tetragonal Mn2Bi (P4/nmm, no. 129) / PET-OMat-S (machine-learned potential) (remark: not the ground state) / bulk modulus 54 GPa
SrAsH (P21/m), +1.6% biaxial strain in the (010) plane, other dimensions held / DD-RSH-CAM / theoretical band-gap energy 1.52 eV
monoclinic Ca2HfTaN4 (P2/m, no. 10) / GGA-PBEsol / bulk modulus 197 GPa
hexagonal TiAgIn (P63/mmc, no. 194) / PET-OMat-S (machine-learned potential) / volume per atom 19.1 Å³/atom
monoclinic Zn3AsBr3 (Pm, no. 6) / GGA-PBEsol / theoretical band-gap energy 1.07 eV
Li2SiSSe2 (Cmc21) / HLE16 / CBM effective mass 1.27 m_e
trigonal VSn2S2Se4 (P3m1, no. 156) / PBEsol+DMFT / maximum dynamically screened moment of a d shell in the paramagnetic state 1.389 Bohr magnetons / maximum equal-time d-shell moment 2.113 Bohr magnetons / QP mass enhancement 2.317
tetragonal Zr2HfGeO8 (I-4, no. 82) / HSE06 / theoretical band-gap energy 5.93 eV
tetragonal iron hemiboride (I4/mcm, no. 140) / GGA-PBEsol / volume per atom 8.6 Å³/atom; vs measured: volume = 9.24 Å³/atom (diffraction)
tetragonal CdHgS2 (I-42d, no. 122) / GGA-PBEsol / lowest Γ-point phonon frequency excluding acoustic modes (imaginary reported as negative) 30.71 cm⁻¹ / lattice thermal conductivity parallel to c (300 K) 1.706 W/m·K
cubic Ba2NbSnO6 (Fm-3m, no. 225) / MACE-MPA-0 (machine-learned potential) / bulk modulus 83 GPa
W2VC2Si (Amm2) / MACE-MPA-0 (machine-learned potential) / Voigt–Reuss–Hill shear modulus 71.47 GPa / Young's modulus (Voigt–Reuss–Hill average) 195.5 GPa / isotropic Poisson ratio (VRH) 0.368 / speed of sound (longitudinal, polycrystalline) 5.590 km s⁻¹ / v_t (polycrystal) 2.554 km s⁻¹ / θ_D^el 375.5 K
CrAl4 (Im-3m) / LDA / isotropic Poisson ratio (VRH) 0.200 / speed of sound (longitudinal, polycrystalline) 7.980 km s⁻¹ / v_t (polycrystal) 4.888 km s⁻¹ / θ_D^el 620.2 K
GeSb2S4 (R-3m) / LDA / volume per atom 21.6 Å³/atom
orthorhombic Al3NP2 (Imm2, no. 44), 15 GPa / vdW-DF2 / theoretical smallest direct gap 0.644 eV
SnSi9 (Imm2) / r²SCAN / theoretical smallest direct gap 0.502 eV